DFT results

SrMgMn3Te5 (space group C2221, orthorhombic) was studied in r²SCAN, where its volume equals 27.6 Å³/atom.
Ag2CuMnO4 (space group P2/m, monoclinic) was studied in GGA-PBE, where its volume equals 12.4 Å³/atom.
Within r²SCAN, MnFe4 (space group R-3m) is found to have a volume of 12.6 Å³/atom.
Sr2LaOsO6 (space group P21/c, monoclinic) was studied in r²SCAN, where its volume equals 14.8 Å³/atom.
Tl2PdCl6 (space group Fm-3m) was studied in r²SCAN, where its volume equals 26.3 Å³/atom.
ZnNi(CN)2 (space group P-4m2, tetragonal) was studied in r²SCAN, where its volume equals 12.1 Å³/atom.
Within r²SCAN, Hf3Ni2Os3B2 (space group Cmmm, orthorhombic) is found to have a volume of 13.4 Å³/atom.
Measurements on MnO (Fm-3m) find a volume of 10.98 Å³/atom (diffraction). Within r²SCAN, manganese(II) oxide (space group I-4m2, tetragonal) is found to have a volume of 12.8 Å³/atom.
Experimentally, PdSe2 (Pbca) has a volume of 21.20 Å³/atom (diffraction). 1T-palladium diselenide was studied in r²SCAN, where its volume equals 20.5 Å³/atom.
In the lab, ZnBr2 (I41/acd) shows a volume of 29.42 Å³/atom (diffraction). Within r²SCAN+rVV10, ZnBr2 (space group P3121) is found to have a volume of 28.7 Å³/atom.
Within r²SCAN, U2RuSi3 (space group P6/mmm, hexagonal) is found to have a volume of 19.0 Å³/atom.
Within r²SCAN, KTiO2 (space group R-3m, rhombohedral) is found to have a volume of 12.6 Å³/atom.
VMnRhGa (space group I-4m2, tetragonal) was studied in r²SCAN, where its volume equals 13.7 Å³/atom.
CuGaBr4 (space group I-4, tetragonal) was studied in GGA-PBE, where its volume equals 33.5 Å³/atom.
BaLaFe3O7 (space group Cmm2, orthorhombic) was studied in r²SCAN+U, where its volume equals 15.4 Å³/atom.
Within r²SCAN+rVV10, Tl2PoSe4 (space group I-42d, tetragonal) is found to have a volume of 30.3 Å³/atom.
Rb2SnSb2 (space group Ibam, orthorhombic) was studied in r²SCAN+rVV10, where its volume equals 42.6 Å³/atom.
Measurements on Li3NbO4 (C2/m) find a volume of 9.48 Å³/atom (300 K, diffraction). Within HSE06, lithium orthoniobate (space group P2/c, monoclinic) is found to have a volume of 9.3 Å³/atom.
KCuMnO4 (space group P21/m, monoclinic) was studied in r²SCAN+U, where its volume equals 13.1 Å³/atom.
Experimentally, TlCrS2 (R3m) has a volume of 19.80 Å³/atom (diffraction). TlCrS2 (space group R-3m, rhombohedral) was studied in r²SCAN, where its volume equals 20.8 Å³/atom.
Within GGA-PBE, La2GaGe2 (space group Cmcm) is found to have a volume of 25.1 Å³/atom.
Li4MgTe3 (space group P-43m, cubic) was studied in r²SCAN+rVV10, where its volume equals 28.4 Å³/atom.
CsCu2VSe4 (space group Ama2, orthorhombic) was studied in GGA-PBEsol, where its volume equals 25.6 Å³/atom.
Within r²SCAN, LuNiSi2 (space group Immm) is found to have a volume of 15.4 Å³/atom.